| crystal | space group | case | functional | result | experiment |
|---|---|---|---|---|---|
| magnesium oxide MgO | - | - | DFT-r2SCAN | lattice parameter a 4.204 Å | a = 4.211 Å (rock salt) |
| CsCl-type TlBr | Pm$\bar{3}$m | - | r²SCAN+rVV10 | isotropic modulus of rigidity 12.3 GPa; polycrystalline elastic modulus E 32.1 GPa; orientation-averaged Poisson's ratio 0.310; elastic constant C$_{11}$ 46.2 GPa; elastic constant C$_{12}$ 19.3 GPa; elastic constant C$_{13}$ 19.3 GPa | shear modulus = 8.7 GPa, Young's modulus = 24 GPa, Poisson's ratio = 0.33, C11 = 37.6 GPa (cubic, single crystal, 298 K), C12 = 14.8 GPa (cubic, single crystal, 298 K) |
| half-Heusler LiCdP | - | on the r2SCAN structure | an optimally tuned hybrid with spin-orbit coupling | calculated bandgap energy 1.4 eV | band gap = 1.3 eV (half-Heusler) |
| α-BiB3O6 | C2 | - | optB86b-vdW | calculated bandgap energy 3.7 eV | band gap = 4.55 eV (single crystal) |
| lanthanum silicide La$_{5}$Si$_{3}$ | I4/mcm | - | PET-OMATPES (a learned potential that was trained on r²SCAN), at its own relaxed structure and not DFT's | formation energy -0.7 eV per atom | - |
| CdMoTeO$_{6}$ | P$\bar{4}$2$_{1}$m | on the r2SCAN+rVV10 structure | G0W0 and the Bethe-Salpeter equation, for the lowest exciton, which may be dark or indirect | calculated optical band gap 4.20 eV | band gap = 3.59 eV (tetragonal) |
| rocksalt LaN | - | - | r²SCANh | lattice parameter a 5.300 Å | a = 5.301 Å (NaCl type) |
| L12 Ni$_{3}$Al | - | - | OFR2 | net magnetic moment μ 0.2 μB/atom | saturation moment per atom = 0.0563 μB (magnetization measurement) |